| formula | space group | case | theory | remark | result | observed |
|---|---|---|---|---|---|---|
| B1 vanadium(IV) carbide | - | - | GFN1-xTB (tight binding) | - | volume 8.8 Å³/atom | volume 9.14 Å³/atom (diffraction) |
| HfWO5 | No. 12 | Cm ordered phase, 86% dissimilar pairs | DFT-PBEsol | - | energy relative to the Pm order -76.49 meV/atom | - |
| CrTaS4 | No. 187 | +3% (0001) biaxial strain | DFT-PBE | - | density of states within about 0.2 eV of the Fermi level 0.514 states/eV per atom | - |
| NiCo2S4 (nickel cobalt sulphide) | No. 227 | - | RPBE | - | formation energy -0.44 eV/atom | - |
| NiAs-type chromium monoantimonide | No. 194 | under an applied pressure of 5 GPa | MACE-MPA-0 (machine-learned potential) | without LO-TO splitting | highest zone-center phonon 229 cm-1 | - |
| LuYCo4 | F-43m | +2% uniaxial strain along [110] | DFT-PBE | - | density of states within about 0.2 eV of the Fermi level 1.109 states/eV per atom; spin polarisation near the Fermi level -67.19 %; largest spin moment on one atom 1.164 μB; energy relative to the unstrained cell 1.603 meV/atom; uniaxial stress, positive in tension 1.711 GPa | - |
| Li3TaNb2O9 | Cm | - | DFT-r2SCAN | - | calculated smallest direct gap 3.478 eV | - |
| Au5Sn | No. 155 | -0.75% (0001) biaxial strain | DFT-r2SCAN | doubtful: the k-mesh, or the interpolation on it, may be too coarse | volume 18.3 Å³/atom | unstrained Au5Sn (R32): volume 17.88 Å³/atom (diffraction) |
| SnGe3O8 | No. 71 | [010] axis strained uniaxially by +2.4% | PBE+D3 | - | calculated band gap 0.86 eV | - |
| W2S3Te | No. 156 | [1-100] axis strained uniaxially by -0.5% | rev-vdW-DF2 | - | hole mass (harmonic mean over directions) 0.896 m_e; energy relative to the unstrained cell 0.349 meV/atom; uniaxial stress, positive in tension -1.040 GPa | - |
| In8Te3Se3S2 | No. 156 | shear strain of +1.2% between the [11-20] and [0001] directions | PET-MAD-S 1.6+D3(BJ) (machine-learned potential) | - | energy relative to the unstrained cell 0.105 meV/atom; shear stress 0.101 GPa | - |
| HfGeSi2O8 | No. 47 | [100] axis strained uniaxially by +3.6% | HSE06@PBE | - | calculated smallest direct gap 3.401 eV | - |
| AgCuS (copper silver sulfide) | No. 63 | +1.5% (100) biaxial strain | PET-MAD-S 1.6 (machine-learned potential) | - | energy relative to the unstrained cell 0.950 meV/atom; mean in-plane stress, positive in tension 0.444 GPa | - |
| InGaTe3 | - | sheet | DFT-PBE | - | mean distance to the nearest neighbour 2.745 Å; height between the outermost atoms 7.119 Å; lattice constant a 4.295 Å; mean distance from the Te site to its first shell of neighbours 2.794 Å | - |
| Mg2TiGeO6 | No. 146 | - | rigid-ion Morse (force field) | - | shear modulus (Hill average) 84.62 GPa; Young's modulus (Hill average) 218.7 GPa; elastic constant C11 349.7 GPa; elastic constant C12 136.4 GPa; elastic constant C13 85.56 GPa; elastic constant C33 284.1 GPa | - |
| WMo | No. 65 | (001)-plane biaxial strain: -3.6%, cell clamped out of plane | WC | without LO-TO splitting | highest zone-center phonon 282 cm-1 | - |
| SrCaSTe | No. 160 | [0001] axis strained uniaxially by +2% | revTPSS | - | energy relative to the unstrained cell 2.094 meV/atom; uniaxial stress, positive in tension 1.168 GPa | - |
| SnSiGe2 | I-42d | +2% uniaxial strain along [001] | PET-MAD-S 1.6 (machine-learned potential) | - | lowest optical phonon at the zone centre (negative if imaginary) 72.25 cm⁻¹ | - |
| Hf2ZrTiSe8 | P-42m | - | HSE03 | - | calculated band gap 0.81 eV | - |
| SnGe | No. 156 | - | DFT-r2SCAN | - | volume 29.0 Å³/atom | - |
| hexagonal boron nitride | - | - | rev-vdW-DF2 | without LO-TO splitting | highest zone-center phonon 1346 cm-1 | highest zone-centre phonon 1370 cm⁻¹ (hexagonal, Lorentz oscillator parameters from literature infrared data) |
| FeRu | No. 123 | [100] axis strained uniaxially by +1% | SevenNet-l3i5 (machine-learned potential) | - | volume 12.3 Å³/atom | - |
| SrZrNi10 | No. 191 | - | PET-OMat-S (machine-learned potential) | - | formation energy -0.13 eV/atom | - |
| Sn2HfTiO6 | Fm-3m | - | DFT (LDA) | - | electron effective mass 0.24 m_e | - |